Task: estimate the HSE result for HfMoCN [P31m, No. 157].
Answer: computed energy band gap 0.00 eV

As measured, Al0.40In0.60N (alloy, P63mc) has an optical gap of 2.3 eV (film, 298 K, apparent gap, high residual carrier concentration, optical transmittance).
Q: What does MS-PBEl give for In3Al2N5 [I-4m2, No. 119]?
A: The computed energy band gap is 0.55 eV.

Task: estimate the HSE result for Cu2HgSnTe3Se [Cm, No. 8].
Answer: computed energy band gap 0.36 eV

Q: What does HSE06+D3(BJ) give for HfZr4S3Se7 [P3m1]?
A: The computed energy band gap is 1.01 eV.

Task: estimate the AM05 result for Ir2Te [P63/mmc].
Answer: computed energy band gap 0.00 eV

Task: estimate the GGA-PBEsol result for Hf2Mo [Cmcm] (-1% uniaxial strain along [010]).
Answer: computed energy band gap 0.00 eV

Q: What does r²SCAN+SOC give for Mg3Pd4Zn2 [P-3m1, No. 164]?
A: The computed energy band gap is 0.00 eV.

Task: estimate the PBE0-1/3 result for Y2ScInN4 [Pmm2, No. 25] (-3.6% uniaxial strain along [001], other dimensions held).
Answer: computed energy band gap 3.12 eV

Task: estimate the HSE result for GaO [Imm2, No. 44] (+0.5% uniaxial strain along [010]).
Answer: computed energy band gap 2.81 eV

Task: estimate the TM result for Cd2SSe [I41/amd, No. 141] (remark: doubtful: the gap is so narrow that the bands may be crossed or inverted).
Answer: computed energy band gap 0.13 eV

Q: What does r²SCAN give for Ca3AgMg2 [P4/mmm, No. 123] (on the lattice of Ca3AgIn2)?
A: The computed energy band gap is 0.00 eV.

Q: What does LDA (VWN) give for GeC [P42/mnm, No. 136]?
A: The computed energy band gap is 2.11 eV.

In experiments on unstrained Cu3AsS4 (Pmn21), the band gap is 1.28 eV (powder, diffuse reflectance absorption edge).
Task: estimate the HISS result for Cu3AsS4 [P-43m, No. 215] (-1% uniaxial strain along [110]) (remark: doubtful).
Answer: computed energy band gap 0.94 eV

Task: estimate the HSE result for Mg2PH [R-3m, No. 166].
Answer: computed energy band gap 2.69 eV

Task: estimate the LDA result for Mg2Cd3S5 [R-3m, No. 166].
Answer: computed energy band gap 0.81 eV

Q: What does TM give for Sc2SbSe [P4/mmm, No. 123] (on the lattice of Sc2AsSe)?
A: The computed energy band gap is 0.00 eV.

Task: estimate the GGA-PBEsol result for CsK4CuO2Se [P4/mmm] (-0.75% uniaxial strain along [001]).
Answer: computed energy band gap 1.15 eV

Task: estimate the r²SCAN+SOC result for Zr5Zn [P-62m, No. 189].
Answer: computed energy band gap 0.00 eV

Task: estimate the GGA-PBEsol result for TaNiGa [F-43m, No. 216] (+1% biaxial strain in the (001) plane).
Answer: computed energy band gap 0.22 eV

Task: estimate the HSE result for NaLiZnSe2 [Cm, No. 8].
Answer: computed energy band gap 2.19 eV

Q: What does HSE give for Cs2ThBr5I [I4mm, No. 107]?
A: The computed energy band gap is 4.75 eV.

Q: What does GGA-PBEsol give for Zn2Cd2SeTe3 [C2, No. 5]?
A: The computed energy band gap is 0.77 eV.

Task: estimate the r²SCAN+SOC result for Ti4C3 [Cmmm, No. 65].
Answer: computed energy band gap 0.00 eV

Q: What does DD-r²SCANH give for InGaS2 [Ima2, No. 46]?
A: The computed energy band gap is 1.58 eV.

Task: estimate the HSE result for Hf2VCN2 [Cm, No. 8].
Answer: computed energy band gap 0.00 eV

Q: What does vdW-DF3-opt2 give for SrZrPb2O7 [C2, No. 5]?
A: The computed energy band gap is 0.62 eV.

Task: estimate the HSE result for In2Al2As3P [R3m, No. 160].
Answer: computed energy band gap 1.48 eV

Q: What does HSE give for In2Al2P3As [R3m] (+2% uniaxial strain along [0001])?
A: The computed energy band gap is 1.48 eV.

Q: What does WC give for Mg2Rh4ZnSi [P4/mmm, No. 123]?
A: The computed energy band gap is 0.00 eV.

Task: estimate the optB88-vdW result for antiperovskite Ti3InN.
Answer: computed energy band gap 0.00 eV

Q: What does r²SCAN give for Ca2Al3GaTe8 [Pm, No. 6]?
A: The computed energy band gap is 1.38 eV.

Task: estimate the HSE result for SrLaTi2O6 [I-42m, No. 121].
Answer: computed energy band gap 0.00 eV